Computed values

GFN1-xTB (tight binding) run on Sn4SiCGe4 (space group P1), +0.5% biaxial strain in the (001) plane finished: mean atomic volume = 23.3 Å^3/atom
PET-OMat-S (machine-learned potential) run on LaMnIn5 (space group P4/mmm, tetragonal), biaxially strained by +0.5% in the (100) plane finished: mean atomic volume = 25.6 Å^3/atom
BEEF-vdW run on VSn2Se6 (space group P-31m) (remark: not the ground state; doubtful) finished: mean atomic volume = 26.4 Å^3/atom
HSE06 run on delta-tantalum nitride finished: mean atomic volume = 10.5 Å^3/atom [expt.: TaN (P6/mmm): volume = 11.28 Å³/atom (diffraction)]